formula & space group & theory & formation energy per atom [eV per atom] & experiment \\
\hline
monoclinic Cu$_{2}$ZnSiSeS$_{3}$ & Cm, no. 8 & r²SCAN+rVV10 & -0.6 & - \\
HfSiO4 & I41/amd & HSE06 & -3.3 & formation enthalpy = -2050 kJ/mol (powder, 298 K, drop solution calorimetry) \\
orthorhombic Sr$_{7}$In$_{3}$O$_{2}$ & Cmmm, no. 65 & PBEsol & -1.2 & - \\
ThPtSn & F-43m & r2SCAN & -1.2 & - \\